Simulation summary

| compound | space group | functional | result | experiment |
|---|---|---|---|---|
| Sr2Cu(BO3)2 | C2/m | r2SCAN+U | max. atomic-sphere spin moment ms 0.68 Bohr magnetons | - |
| NbCo3Ga2 | P4/mmm, tetragonal | r2SCAN | max. atomic-sphere spin moment ms 1.35 Bohr magnetons | - |
| FeCoIr6 | P4/mmm, tetragonal | r2SCAN | max. atomic-sphere spin moment ms 3.24 Bohr magnetons | - |
| Pu5Pt3 | P6_3/mcm, hexagonal | r2SCAN | max. atomic-sphere spin moment ms 5.06 Bohr magnetons; altermagnetic stabilisation energy, min E_other − min EAM -91 meV per magnetic atom | - |
| NbCo2Ir | Ama2, orthorhombic | r2SCAN | max. atomic-sphere spin moment ms 1.33 Bohr magnetons; altermagnetic stabilisation energy, min E_other − min EAM -40 meV per magnetic atom | - |
| ZnMn(SeO4)2 | I-4m2, tetragonal | r2SCAN+U | max. atomic-sphere spin moment ms 4.33 Bohr magnetons | - |
| V5RhPt4 | P4/mmm | r2SCAN | max. atomic-sphere spin moment ms 1.12 Bohr magnetons | - |
| RbCaFe4As4 | P4/mmm, tetragonal | r2SCAN | max. atomic-sphere spin moment ms 2.85 Bohr magnetons; altermagnetic stabilisation energy, min E_other − min EAM -107 meV per magnetic atom | - |
| Na2MnHf2Se6 | C2/m, monoclinic | r2SCAN+rVV10 | max. atomic-sphere spin moment ms 4.41 Bohr magnetons | - |
| MnPd3Cu2 | Cmmm, orthorhombic | r2SCAN | max. atomic-sphere spin moment ms 4.10 Bohr magnetons | - |
| ZnNiScO4 | C2/c, monoclinic | r2SCAN+U | max. atomic-sphere spin moment ms 1.04 Bohr magnetons; avg. spin splitting (VBM − 1 eV to VBM) 0.033 eV; average spin splitting within 1 eV above the conduction band minimum 0.044 eV; altermagnetic stabilisation energy, min E_other − min EAM 0.3 meV per magnetic atom | - |
| V2Pd8Si | Immm, orthorhombic | r2SCAN | max. atomic-sphere spin moment ms 1.64 Bohr magnetons | - |
| CrGe | Amm2, orthorhombic | r2SCAN | max. atomic-sphere spin moment ms 2.46 Bohr magnetons | - |
| Cs3LaCe2Te6 | C2/m | r2SCAN+rVV10 | max. atomic-sphere spin moment ms 1.05 Bohr magnetons | - |
| Rb2MnZr2Se6 | C2/m, monoclinic | r2SCAN+rVV10 | max. atomic-sphere spin moment ms 4.41 Bohr magnetons | - |
| LiEuYS3 | C2/m, monoclinic | r2SCAN | max. atomic-sphere spin moment ms 6.78 Bohr magnetons | - |
| Cs3FeO3 | P21/c | r2SCAN+U | max. atomic-sphere spin moment ms 3.67 Bohr magnetons; altermagnetic stabilisation energy, min E_other − min EAM -35 meV per magnetic atom | - |
| Rb2CeCoO4 | I-4 | r2SCAN+U | max. atomic-sphere spin moment ms 2.48 Bohr magnetons | - |
| Ag3CrF8 | C222, orthorhombic | r2SCAN+U | max. atomic-sphere spin moment ms 2.22 Bohr magnetons | - |
| Na3Ca2MoO6 | C2/m, monoclinic | r2SCAN+U | max. atomic-sphere spin moment ms 0.53 Bohr magnetons | - |
| CaV3O5 | P2_1/m, monoclinic | r2SCAN+U | max. atomic-sphere spin moment ms 2.00 Bohr magnetons; altermagnetic stabilisation energy, min E_other − min EAM -41 meV per magnetic atom | - |
| V2Ru5AlB2 | P4/mbm, tetragonal | r2SCAN | max. atomic-sphere spin moment ms 0.57 Bohr magnetons; altermagnetic stabilisation energy, min E_other − min EAM -6.7 meV per magnetic atom | - |
| BiCrO4 | Cmmm, orthorhombic | r2SCAN+U | max. atomic-sphere spin moment ms 2.41 Bohr magnetons | - |
| CrMnRh6 | P-6m2, hexagonal | r2SCAN | max. atomic-sphere spin moment ms 3.71 Bohr magnetons | - |
| Ca2AgWO6 | P2_1/c, monoclinic | r2SCAN | max. atomic-sphere spin moment ms 0.39 Bohr magnetons; altermagnetic stabilisation energy, min E_other − min EAM -9.1 meV per magnetic atom | - |
| Rb3AcPu2O9 | C2, monoclinic | r2SCAN+U | max. atomic-sphere spin moment ms 2.04 Bohr magnetons; avg. spin splitting (VBM − 1 eV to VBM) 0.032 eV; average spin splitting within 1 eV above the conduction band minimum 0.025 eV; altermagnetic stabilisation energy, min E_other − min EAM 1.7 meV per magnetic atom | - |
| Rb2MnF5 | P4/mmm | r2SCAN+U | max. atomic-sphere spin moment ms 3.28 Bohr magnetons | ordered moment 3.3 μB (for Mn, neutron powder diffraction) |
| VFePt | Cmcm | r2SCAN | max. atomic-sphere spin moment ms 2.98 Bohr magnetons | - |
| CuMg2WO6 | P2_1/c, monoclinic | r2SCAN+U | max. atomic-sphere spin moment ms 0.68 Bohr magnetons; altermagnetic stabilisation energy, min E_other − min EAM -7.5 meV per magnetic atom | - |
| Ti3Zn2In | P4/mmm | r2SCAN | max. atomic-sphere spin moment ms 0.82 Bohr magnetons | - |
| CuMn5Br12 | C2/m, monoclinic | r2SCAN+U+rVV10 | max. atomic-sphere spin moment ms 4.55 Bohr magnetons | - |
| MnSn2O2Br2 | C2/m, monoclinic | r2SCAN+U+rVV10 | max. atomic-sphere spin moment ms 4.15 Bohr magnetons | - |